When GaBAs2 in #115 is calculated with DFT (PBEsol), the calculated electronic band gap is 0.3 eV. We ran HSE03 on ScAlN2 in P-4m2 (+1% biaxial strain in the (001) plane) and found that its calculated electronic band gap is 3.1 eV. When unstrained BeTe (zinc blende, F-43m) is measured, the band gap is 2.8 eV (300 K, indirect, optical reflection). When BeTe in F-43m (-0.8% biaxial strain in the (001) plane) is calculated with HSEsol, the calculated electronic band gap is 2.5 eV. Experiment gives unstrained C (diamond, Fd-3m) a band gap of 5.4 eV (298 K). We ran DFT (r2SCAN) on diamond (C) ((001) in-plane biaxial strain of -0.8%) and found that its calculated electronic band gap is 4.2 eV. Experimentally, SrTe (Fm-3m) at ambient pressure has a smallest direct gap of 3.6 eV (optical spectroscopy). We ran hybrid DFT (HSE06) on rocksalt SrTe in #225 (at p = 2 GPa) and found that its calculated electronic band gap is 2.2 eV. Experiment gives AlN (wurtzite, P63mc) at ambient pressure a band gap of 6.1 eV (0 K). We ran GW (G0W0 from PBE) on wurtzite AlN in P63mc (at 10 GPa) and found that its calculated electronic band gap is 6.1 eV. We ran DFT (PBE) on CdSi2 (cadmium silicide) in #164 and found that its calculated electronic band gap is 0.0 eV. When PbHg2 intermetallic in #191 is calculated with LAK, the calculated electronic band gap is 0.0 eV. As measured, CaS (Fm-3m) has a band gap of 4.41 eV. When oldhamite (CaS) is calculated with GW (G0W0 from PBE), the calculated electronic band gap is 4.1 eV. When L12 SnPt3 in #221 ((001) in-plane biaxial strain of +1%) is calculated with DFT (r2SCAN), the calculated electronic band gap is 0.0 eV. In experiments on GaF3 (R-3c), the band gap is 9.8 eV. We ran HSE06@PBE on GaF3 (gallium fluoride) in #167 and found that its calculated electronic band gap is 7.3 eV. When unstrained AlAs (F-43m) is measured, the band gap is 2.16 eV (298 K). We ran GW (G0W0 from PBE) on AlAs (aluminum arsenide) ((110) in-plane biaxial strain of -0.8%) and found that its calculated electronic band gap is 2.0 eV.